First-principles data

titanium molybdenum tin selenide (TiMo2SnSe8) [C2/m, No. 12] by GFN1-xTB (tight binding) (remark: doubtful: it relaxed to a cell whose proportions differ from the given one's by over 8%) -> K0 31 GPa
AlTaO4 [Cmc21], +0.75% biaxial strain in the (001) plane by DFT-r2SCAN (remark: doubtful) -> electron band mass 2.14 m0
scandium tin silicide (ScSn3Si4) [Pm-3m, No. 221], on the lattice of ScSn3As4 by MACE-MPA-0 (machine-learned potential) -> modulus of rigidity (Hill average) 14.68 GPa, Young's modulus (Voigt–Reuss–Hill average) 40.04 GPa, elastic constant C11 98.68 GPa, elastic constant C12 24.29 GPa, elastic constant C44 6.95 GPa
SnSiS4 [Fmm2, No. 42] by DFT-PBE -> electron band mass 0.57 m0
intermetallic InSn [Cmme, No. 67], -4.5% biaxial strain in the (100) plane, other dimensions held by DFT-r2SCAN -> density of states N(E) averaged over approximately EF ± 0.2 eV 0.465 states/eV per atom, mean magnitude of the group velocity on the Fermi surface 10.93 10⁵ m/s
intermetallic PdNi [Pm-3m, No. 221] by MEAM (force field) -> energy relative to the R-3m phase 229.7 meV atom⁻¹
intermetallic MgMn6Sn6 [P6/mmm, No. 191], spins alternating (0001) planes by DFT-PBE -> density of states N(E) averaged over approximately EF ± 0.4 eV 0.721 states/eV per atom, maximum atom-resolved spin moment 2.279 μ_B [lab value: MgMn6Sn6 (P6/mmm): ordered moment 2.32 μB (powder, for Mn, 2 K, neutron diffraction)]
Ni3Y2PCl [R3m, No. 160], +1% uniaxial strain along [0001] by MACE-MPA-0 (machine-learned potential) (remark: doubtful: it relaxed to a cell whose proportions differ from the given one's by over 8%) -> volume 18 Å3/atom
Cr2OTeI2 [Pmm2, No. 25] by rev-vdW-DF2 -> density of states N(E) averaged over approximately EF ± 0.2 eV 0.565 states/eV per atom, spin polarization P close to the Fermi level 89.84 %, maximum atom-resolved spin moment 3.320 μ_B
GaAlPAs [Pmm2], -1.6% uniaxial strain along [010] by PBE0@PBE -> theoretical minimum direct band gap 2.660 eV
strontium iron titanium oxide (SrFe3Ti4O12) [Im-3, No. 204] by PBE+U -> volume 11 Å3/atom
Ge3Si5 [Cm, No. 8], +0.75% uniaxial strain along [100] by GFN1-xTB (tight binding) (remark: doubtful) -> electron band mass 0.29 m0